Formula	Symmetry	Case	Theory	Remark	Result	observed
AlBP2	No. 187	-	PBE+D3(BJ)	-	density 2.501 g/cm³; average nearest-neighbor distance 2.111 Å; cell parameter a 3.499 Å; cell parameter along the c axis 18.73 Å; average distance from the P site to its 3 nearest neighbors 2.123 Å	-
Sn3TiMg2O10	No. 8	+2.25% biaxial strain parallel to (001), zero out-of-plane strain	LDA	doubtful	harmonic average of the effective mass of holes over crystal directions 2.931 m_e; E_strain 13.73 meV per atom	-
2H-copper indium oxide	No. 194	-	LDA	-	cell volume per atom 13.4 Å3/atom	CuInO2 (R-3m): volume = 13.60 Å³/atom (diffraction)
Li2ZrMoO4	P-6m2	-	GGA-PBEsol	-	density of states within about 0.2 eV of the Fermi energy 0.653 states/eV per atom	-
beta-indium monoselenide	-	-	PBE+D3(BJ)	-	polycrystalline shear modulus in the Voigt-Reuss-Hill approximation 13.79 GPa; E_Hill 35.25 GPa; C11 61.78 GPa; C12 20.67 GPa; C13 11.86 GPa	-
NbCo2Al	P4/mmm	-	GGA-PBEsol	doubtful	Θ_D (elastic) 400.9 K	-
Pb3CGe2	P3m1	-	LDA	-	cell volume per atom 25.1 Å3/atom	-
Zr3HfO8	No. 38	-3% biaxial strain parallel to (001), zero out-of-plane strain	GGA-PBEsol	-	harmonic average of the effective mass of holes over crystal directions 1.038 m_e; E_strain 40.78 meV per atom; average in-plane stress (σ_xx + σ_yy)/2 (tensile > 0) -20.68 GPa	-
NbTa3C4	No. 65	-	revTPSS	-	density of states within about 0.2 eV of the Fermi energy 0.333 states/eV per atom	-
t-hafnium oxide	-	-	PET-OMat-S (machine-learned potential)	without LO-TO splitting	highest Γ-point phonon frequency 658 1/cm	HfO2 (P21/c): highest zone-centre phonon = 773 cm⁻¹ (Raman scattering)
SnSiO4	No. 22	(001) in-plane biaxial strain of -3%	rigid-ion Morse (force field)	-	E_strain 7.387 meV per atom; average in-plane stress (σ_xx + σ_yy)/2 (tensile > 0) -2.184 GPa	-
Mg2Pt3O8	R-3m	-	GGA-PBEsol	-	calculated band gap E_g 1.70 eV	-
NbFeSr4O8	No. 65	-	r²SCAN	-	highest spin magnetic moment among all atomic sites 4.120 μ_B	-
Zn4CdMgO6	No. 146	-	LDA	-	cell parameter a 5.655 Å; cell parameter along the c axis 15.68 Å; density 5.668 g/cm³; average nearest-neighbor distance 1.963 Å	-
VNbTiN3	No. 156	(11-20) in-plane biaxial strain of +1.6%	CHGNet 0.3.0 (machine-learned potential)	-	E_strain 6.073 meV per atom; average in-plane stress (σ_xx + σ_yy)/2 (tensile > 0) 5.940 GPa	-
GaCaLiF6	No. 163	-	PET-MAD-S 1.6 (machine-learned potential)	-	cell volume per atom 12.1 Å3/atom	-